DFT (PBE) run on monoclinic nickel diphosphide finished: mean atomic volume = 14.9 Å³ per atom [measured: volume 14.59 Å³/atom (diffraction)]
r2SCAN meta-GGA run on B1 lanthanum monoselenide finished: mean atomic volume = 28.4 Å³ per atom [measured: volume 27.60 Å³/atom (diffraction)]
r2SCAN meta-GGA run on trigonal CrMnTe₂ in P3̄m1 (remark: doubtful: it relaxed to a cell whose proportions differ from the given one's by over 8%) finished: mean atomic volume = 24.5 Å³ per atom
optB88-vdW run on rhombohedral NiCoSi₄ in R3̄m, at a pressure of 1.5 GPa finished: mean atomic volume = 13.0 Å³ per atom
SevenNet-l3i5 (machine-learned potential) run on orthorhombic barium monosilicide (BaSi) in Cmcm finished: mean atomic volume = 32.0 Å³ per atom [measured: volume 30.97 Å³/atom (diffraction)]
r2SCAN meta-GGA run on L12-ordered AgAu₃ finished: mean atomic volume = 17.4 Å³ per atom
DFT (PBEsol) run on 2H delafossite copper aluminum dioxide, at a pressure of 12 GPa finished: mean atomic volume = 9.3 Å³ per atom [measured: CuAlO2 (P63/mmc) at ambient pressure: volume 9.99 Å³/atom (diffraction)]
r2SCAN meta-GGA run on Y2ScInN4 in I-4m2 finished: mean atomic volume = 13.4 Å³ per atom